Computed values

hexagonal Nb4InC2Te in No. 187 by GGA-PBEsol => incompressibility 175 GPa
HfPtPd2 in P4/mmm by HSE => incompressibility 211 GPa
orthorhombic francium zinc telluride Fr2ZnTe2 in No. 72 by GGA-PBEsol => incompressibility 16 GPa
triclinic ordered RhClI1.5Br0.5 in No. 1 by rVV10 => incompressibility 23 GPa
ZnCd3STe3 in Cm by GGA-PBEsol => incompressibility 48 GPa
monoclinic LiCuIn2Te3Se in No. 8 by PET-OMat-S (machine-learned potential) => incompressibility 34 GPa
ZnInAsTe in R3m by GGA-PBEsol => incompressibility 53 GPa
tetragonal Y-Sc-Cu compound YScCu2 in No. 123 by HSE => incompressibility 77 GPa
monoclinic Ni-Ag-Au compound Ni8AgAu in No. 10 by EAM (force field) => incompressibility 129 GPa
Zn2Y2Cu2As3P in Cm by GGA-PBEsol => incompressibility 92 GPa
tetragonal Zr-Au compound Zr4Au in No. 139 by GGA-PBEsol => incompressibility 114 GPa
trigonal W-Rh-Cu-Al compound W2RhCuAl8 in No. 149 by MACE-MPA-0 (machine-learned potential) => incompressibility 142 GPa
LaNiCuZn in R3m by PET-OMat-S (machine-learned potential) => incompressibility 70 GPa
scheelite-type YAsO4 in No. 88 by LDA => incompressibility 172 GPa; vs experiment: bulk modulus 149 GPa (powder, 295 K, synchrotron XRD in a diamond-anvil cell)
tetragonal Sc-Pd-Au-In compound Sc6PdAuIn4 in No. 139 by PET-MAD-S 1.6 (machine-learned potential) => incompressibility 68 GPa
tetragonal ordered Cs0.5Na0.5ZnP in No. 99 by GGA-PBEsol => incompressibility 25 GPa